First-principles data

## tetragonal dimagnesium titanate
SOGGA results
calculated widest gap near the Fermi level: 3.503 eV
calculated gap between filled and empty levels: 3.503 eV

## Lu2V3O8 (C2/m)
DFT-PBEsol results
net magnetic moment: 0.38 μB per atom

## SrAuGa2Sn (Imm2), (100) surface, 8.7 Å film
DFT (LDA) results
remark: doubtful: it includes the strain energy of another functional's geometry
surface energy: 0.99 J/m²

## rhombohedral Sb₂S₂Te (No. 166)
PBEsol+D3 results
remark: doubtful: it relaxed to a cell whose proportions differ from the given one's by over 8%
formation energy: -0.24 eV per atom

## tetragonal gadolinium copper oxide (GdCu₂O₄) (No. 88), neutral Gd vacancy defect, 28-atom cell, from the pure elements
PET-OMat-S (machine-learned potential) results
formation energy: 10.05 eV

## ScBiS3 (P21/m), (100) surface, 12.2 Å film
PET-OMat-S (machine-learned potential) results
surface energy: 0.53 J/m²

## hexagonal niobium disilicide
DFT (LDA) results
calculated band gap: 0.00 eV
expt.: band gap 0 eV (a metal, no gap)

## Cu2MnSiS4 (Pmn21), Te substituting for S (site 2 of 3), 1 in 16
SevenNet-0 (machine-learned potential) results
substitution energy: 1.21 eV

## Sc2Ti2Ni8AlGa3 (Cm)
SevenNet-0 (machine-learned potential) results
bulk modulus: 136 GPa

## (100)-oriented tetragonal double perovskite barium yttrium tantalate surface, 11.8 Å film
DFT-HSE06 results
electron affinity: 1.54 eV

## monoclinic NiTi₃Ge₂Si₂ (No. 6), Mo substituting for Ti (6-fold site), 1 in 12
r2SCAN-L results
density of states within about 0.4 eV of the Fermi level: 0.558 states/eV per atom

## (010)-oriented monoclinic intermetallic Y₂PtGa₂ surface (No. 12), 4.3 Å film
DFT-HSE06 results
remark: doubtful: it includes the strain energy of another functional's geometry
surface energy: 1.48 J/m²